formula, symmetry, functional, energy of formation [eV per atom], expt.
layered lithium cobalt oxide, R-3m, r²SCAN+U+rVV10, -1.69, "formation enthalpy -679.6 kJ/mol (powder, 300 K)"